Computed values

vdW-DF2, Reuss's bound, as under hydrostatic pressure gives monoclinic MnSiO₃ (space group P2₁/c) a bulk modulus of 53 GPa. Measurements on it find a bulk modulus of 102 GPa (clinopyroxene P21/c).

PBE0 predicts that 3C-SiC (space group F-43m) has a bulk modulus of 233 GPa. Measurements on it find a bulk modulus of 237 GPa (3C zinc blende, powder XRD in diamond anvil cell).